Computed values

At the SevenNet-l3i5 (machine-learned potential) level, MoWAl2N4 (space group P3m1, no. 156) (1 + 1 superlattice) shows a mean atomic volume of 11.5 A^3/atom.

According to r2SCAN, AgInTe2 (space group I-42d, no. 122) has a mean atomic volume of 34.1 A^3/atom. In experiments on it, the volume is 33.02 Å³/atom (diffraction).

According to LDA, SiGeO4 (space group Pmma) (2 + 2 superlattice) has a mean atomic volume of 18.8 A^3/atom.

According to PBEsol, MgZnCd2Te4 (space group Pmm2, no. 25) (1 + 1 superlattice) has a mean atomic volume of 32.4 A^3/atom.

According to PBEsol, Fe2CoPt (space group Pmmm) has a mean atomic volume of 12.2 A^3/atom.

According to MACE-MPA-0 (machine-learned potential), AlInGa2N2As2 (space group Pm, no. 6) (1 + 1 superlattice) has a mean atomic volume of 17.7 A^3/atom.

According to MACE-MPA-0 (machine-learned potential), WRu2Co (space group P-6m2) has a mean atomic volume of 13.8 A^3/atom.

According to PET-OMat-S (machine-learned potential), CoNiGeSi (space group Pmm2, no. 25) (remark: doubtful: it relaxed to a cell whose proportions differ from the given one's by over 8%) has a mean atomic volume of 12.3 A^3/atom.

According to PET-MAD-S 1.6 (machine-learned potential), BaAgAs (space group P63/mmc, no. 194) has a mean atomic volume of 27.8 A^3/atom. As measured, it has a volume of 27.32 Å³/atom (diffraction).

According to MEAM (force field), CuPt (space group P4/mmm) (1 + 1 superlattice) has a mean atomic volume of 13.5 A^3/atom.

At the PBEsol level, rock-salt HgO shows a mean atomic volume of 14.1 A^3/atom. In experiments on HgO (Imm2), the volume is 16.13 Å³/atom (diffraction).

According to PBE, HfMgZn4 (space group F-43m, no. 216) (1 + 1 superlattice) has a mean atomic volume of 16.6 A^3/atom.